{"formula": "CoNiSi4", "sg": "No. 123", "case": "-1% uniaxial deformation along [001]", "xc": "GFN1-xTB (tight binding)", "atomic volume [Å3/atom]": 14.1}
{"formula": "ordered Ta0.5Nb0.5VO5", "sg": "No. 6", "case": "-1.2% biaxial strain parallel to (100)", "xc": "DFT (PBEsol)", "minimum optical phonon frequency ω_min at the Γ point (imaginary modes negative) [cm^-1]": 32.03, "orientationally averaged electronic relative permittivity εr,∞": 5.511, "directionally averaged long-wavelength refractive index": 2.348}
{"formula": "cubic perovskite CsCdF3", "sg": "Pm-3m", "xc": "WC", "remark": "without LO-TO splitting", "ω_max(Γ) [cm^-1]": 400}
{"formula": "In3P2Sb", "sg": "No. 156", "xc": "MACE-MPA-0 (machine-learned potential)", "single-crystal elastic constant C44 [GPa]": 17.66, "Poisson's ratio (Hill)": 0.331, "Vickers hardness (empirical model) [GPa]": 3.074, "polycrystalline P-wave velocity [km s⁻¹]": 4.036, "aggregate shear-wave velocity VS [km s⁻¹]": 2.030, "Debye characteristic temperature from elastic data [K]": 219.1}
{"formula": "ordered Hf0.5Zr0.5O2", "sg": "No. 18", "xc": "r2SCAN meta-GGA", "theoretical band gap [eV]": 4.93}
{"formula": "ZrWO5", "sg": "Amm2", "xc": "DFT-LDA", "remark": "doubtful", "enthalpy of formation [eV/atom]": -2.93}
{"formula": "CaC2-III", "sg": "No. 12", "xc": "DFT (PBEsol)", "total energy with respect to the R-3m structure [meV/atom]": -50.19}
{"formula": "InPbSi", "sg": "No. 194", "case": "at a pressure of 0.5 GPa", "xc": "DFT-LDA", "electronic density of states near the Fermi level (within about 0.2 eV) [states/eV per atom]": 0.398}
{"formula": "Sb2Se2Te", "sg": "No. 160", "case": "+2% biaxial strain parallel to (0001)", "xc": "GW (G0W0@PBE)", "remark": "doubtful: the step to a band edge, which was taken from another method's bands, may not hold here", "theoretical direct gap Eg,dir [eV]": 0.161}
{"formula": "ordered GaAs0.75Sb0.25", "sg": "No. 8", "xc": "DFT (PBEsol)", "enthalpy of formation [eV/atom]": -0.24}
{"formula": "Cu3SbTe4", "sg": "No. 221", "xc": "PET-OMat-S (machine-learned potential)", "minimum optical phonon frequency ω_min at the Γ point (imaginary modes negative) [cm^-1]": 40.63}
{"formula": "hcp Au", "sg": "P63/mmc", "xc": "r2SCAN+D4", "remark": "doubtful", "electronic density of states near the Fermi level (within about 0.2 eV) [states/eV per atom]": 0.290}
{"formula": "SnBi2Te4", "sg": "No. 22", "xc": "PET-OMAD-S (machine-learned potential)", "atomic volume [Å3/atom]": 33.9}
{"formula": "ScBAs2", "sg": "No. 8", "xc": "PET-MAD-S 1.6 (machine-learned potential)", "atomic volume [Å3/atom]": 17.5}
{"formula": "GeSi2", "sg": "No. 156", "xc": "DFT (PBEsol)", "theoretical band gap [eV]": 0.30}
{"formula": "SrAl2TiO6", "sg": "No. 155", "xc": "r2SCAN meta-GGA", "electron effective mass [m_0]": 1.51}
{"formula": "Ba2CuTeSe6", "sg": "I4/m", "xc": "DFT (PBEsol)", "single-crystal elastic constant C33 [GPa]": 60.51, "single-crystal elastic constant C44 [GPa]": 9.85, "Poisson's ratio (Hill)": 0.361, "polycrystalline P-wave velocity [km s⁻¹]": 3.416, "aggregate shear-wave velocity VS [km s⁻¹]": 1.595, "Debye characteristic temperature from elastic data [K]": 175.0}
{"formula": "BaFe2Cr2O8", "sg": "No. 148", "xc": "PBE+U", "maximum local spin moment [μB]": 4.250}
{"formula": "Ag4PdNiSn2", "sg": "No. 6", "case": "+3% biaxial strain parallel to (001)", "xc": "DFT (PBEsol)", "a-axis length [angstrom]": 5.003, "unit-cell edge length b [angstrom]": 4.752, "lattice constant c [angstrom]": 5.733, "crystal density [g/cm^3]": 10.16, "avg. NN distance rNN [angstrom]": 2.810, "shortest Sn nearest-neighbour distance [angstrom]": 2.780}
{"formula": "hexagonal WC", "sg": "No. 187", "xc": "DFT (PBEsol)", "atomic volume [Å3/atom]": 10.3, "measured": "volume = 10.32 Å³/atom (diffraction)"}
{"formula": "Zn4SeS3", "sg": "P-43m", "xc": "Stillinger-Weber (force field)", "atomic volume [Å3/atom]": 20.8}
{"formula": "InFeO3", "sg": "Pm-3m", "xc": "DFT (PBE)", "atomic volume [Å3/atom]": 10.9, "measured": "InFeO3 (P63/mmc): volume = 11.67 Å³/atom (296 K, diffraction)"}
{"formula": "ordered Sn0.25Ge0.75O2", "sg": "No. 3", "xc": "rigid-ion Morse (force field)", "atomic volume [Å3/atom]": 9.9}
{"formula": "ZrTaCu2", "sg": "No. 51", "xc": "DFT (PBEsol)", "Fermi-level density of states [states/eV per atom]": 1.085}